Calculated properties

When As2S3 (P21/c, #14) is calculated with MACE-MPA-0+D3(BJ) (machine-learned potential), the volume is 22.5 Å³ per atom. When it is measured, the volume is 23.38 Å³/atom (diffraction).
When PbZnS2 (R3m, #160) is calculated with r2SCAN+rVV10, the theoretical largest spacing between adjacent energy levels near the Fermi level is 1.134 eV and the theoretical energy separation between the highest filled and lowest empty states is 1.134 eV.